Computed values

In2GaAlN4 (P3m1), neutral Al vacancy, 32-atom cell
functional: PBE0
remark: doubtful
calculated largest Eg near the Fermi energy: 1.839 eV

TiNiNa2O4 (P2/m), neutral sodium vacancy (site 1 of 2), 32-atom cell
functional: DFT (PBE)
remark: doubtful: the cell's symmetry or starting geometry may have kept it from a lower structure
calculated largest Eg near the Fermi energy: 0.532 eV
calculated gap between the highest occupied and lowest unoccupied levels: 0.000 eV

Na5MgAg2O4 (C2), far pair
functional: DFT (r2SCAN)
calculated largest Eg near the Fermi energy: 0.608 eV
calculated gap between the highest occupied and lowest unoccupied levels: 0.507 eV

cubic RbCdF3 (Pm-3m), Ba substituting for Rb, 1 in 8
functional: BLYP+D3
calculated largest Eg near the Fermi energy: 3.114 eV
calculated gap between the highest occupied and lowest unoccupied levels: 0.000 eV

θ-Al2O3 (C2/m), Hg substituting for Al (6-fold site), 1 in 12
functional: DFT (PBE)
calculated largest Eg near the Fermi energy: 2.983 eV
calculated gap between the highest occupied and lowest unoccupied levels: 0.000 eV
expt.: undoped Al2O3 (θ, C2/m): band gap = 7.4 eV

ordered AlSe0.25S0.75 (P3m1), cadmium atom occupying an aluminum lattice site (site 1 of 4), 1 in 16
functional: hybrid DFT (HSE06)
calculated largest Eg near the Fermi energy: 1.367 eV
calculated gap between the highest occupied and lowest unoccupied levels: 0.000 eV
net spin magnetic moment per cell: 0.977 Bohr magnetons
maximum local spin moment: 0.095 Bohr magnetons

Ta2O5 (Pbam), neutral oxygen vacancy (site 1 of 3), 28-atom cell
functional: HSE06@PBE
calculated largest Eg near the Fermi energy: 3.583 eV
calculated gap between the highest occupied and lowest unoccupied levels: 1.108 eV
expt.: undoped Ta2O5 (phase not stated): band gap = 3.9 eV

AlInO3 (R3c)
functional: DFT (r2SCAN)
calculated largest Eg near the Fermi energy: 3.098 eV
calculated gap between the highest occupied and lowest unoccupied levels: 3.098 eV

ordered Sn0.5Ge2.5N4 (R-3m), oxygen atom occupying a nitrogen lattice site (next to 4 Ge), 1 in 16
functional: DFT (PBEsol)
calculated largest Eg near the Fermi energy: 0.834 eV
calculated gap between the highest occupied and lowest unoccupied levels: 0.000 eV

SiC (Cmc21), nitrogen atom occupying a carbon lattice site (site 1 of 2), under -1% of biaxial strain in the (10-10) plane, 25% N
functional: DFT (PBEsol)
calculated largest Eg near the Fermi energy: 1.452 eV
calculated gap between the highest occupied and lowest unoccupied levels: 0.000 eV
expt.: undoped SiC (α, P63mc): band gap = 3.1 eV (300 K)

ordered W0.75Mo0.25S1.75Se0.25 (P3m1), antimony atom occupying a sulfur lattice site (site 3 of 7), 4.76% Sb
functional: B3LYP
remark: doubtful: the moment doesn't fit the electron count, so bands are partly filled on this k-mesh
calculated largest Eg near the Fermi energy: 0.861 eV
calculated gap between the highest occupied and lowest unoccupied levels: 0.000 eV
net spin magnetic moment per cell: 0.777 Bohr magnetons
maximum local spin moment: 0.138 Bohr magnetons

half-Heusler BiPtY, neutral boron interstitial defect, 24-atom cell
functional: DFT (r2SCAN)
calculated largest Eg near the Fermi energy: 0.220 eV
calculated gap between the highest occupied and lowest unoccupied levels: 0.000 eV

SnSiC2 (P3m1)
functional: HSE03
calculated largest Eg near the Fermi energy: 1.767 eV
calculated gap between the highest occupied and lowest unoccupied levels: 1.767 eV

LiMgP (P-62m)
functional: PBE+D2
calculated largest Eg near the Fermi energy: 0.300 eV
calculated gap between the highest occupied and lowest unoccupied levels: 0.300 eV
expt.: LiMgP (F-43m): band gap = 2.43 eV (optical)

GeSi2O6 (C2), aluminum atom occupying a silicon lattice site, 1 in 8
functional: DFT (PBE)
calculated largest Eg near the Fermi energy: 4.326 eV
calculated gap between the highest occupied and lowest unoccupied levels: 0.019 eV

ordered Sc0.8In0.2N (R-3m), hafnium atom occupying a scandium lattice site (site 1 of 2), 8.33% Hf
functional: DFT (r2SCAN)
calculated largest Eg near the Fermi energy: 0.801 eV
calculated gap between the highest occupied and lowest unoccupied levels: 0.000 eV

CaFCl (P63/mmc)
functional: HSE06+D3(BJ)-ATM
calculated largest Eg near the Fermi energy: 7.142 eV
calculated gap between the highest occupied and lowest unoccupied levels: 7.142 eV

ordered In0.5Al0.5P0.5As0.5 (P3m1), silicon atom occupying an arsenic lattice site, 1 in 9
functional: DFT-LDA
calculated largest Eg near the Fermi energy: 0.370 eV
calculated gap between the highest occupied and lowest unoccupied levels: 0.000 eV

YF3 (Pm-3m), Mn substituting for Y, 1 in 8
functional: DFT (PBEsol)
calculated largest Eg near the Fermi energy: 1.680 eV
calculated gap between the highest occupied and lowest unoccupied levels: 0.000 eV

ordered InP0.2As0.8 (R3m)
functional: HSE03
calculated largest Eg near the Fermi energy: 0.375 eV
calculated gap between the highest occupied and lowest unoccupied levels: 0.375 eV

GaP, neutral antisite gallium on the phosphorus sublattice, 32-atom cell
functional: PBE+D3(BJ)
remark: doubtful: the moment doesn't fit the electron count, so bands are partly filled on this k-mesh
calculated largest Eg near the Fermi energy: 1.023 eV
calculated gap between the highest occupied and lowest unoccupied levels: 0.000 eV
expt.: undoped GaP (zincblende, F-43m): band gap = 2.25 eV (300 K)

Sn3ZrS8 (R-3m), selenium atom occupying a sulfur lattice site (next to 3 Sn), 1 in 16
functional: DFT (PBE)
calculated largest Eg near the Fermi energy: 0.602 eV
calculated gap between the highest occupied and lowest unoccupied levels: 0.602 eV

Ge6Si (C2/m), neutral antisite germanium on the silicon sublattice, 56-atom cell
functional: HSEsol
calculated largest Eg near the Fermi energy: 0.633 eV
calculated gap between the highest occupied and lowest unoccupied levels: 0.633 eV

CaF2 (I4/mmm), neutral copper interstitial defect, under +1% of biaxial strain in the (001) plane, 24-atom cell
functional: DFT (PBE)
calculated largest Eg near the Fermi energy: 1.818 eV
calculated gap between the highest occupied and lowest unoccupied levels: 0.314 eV
expt.: undoped CaF2 (Fm-3m): band gap = 12.0 eV (298 K)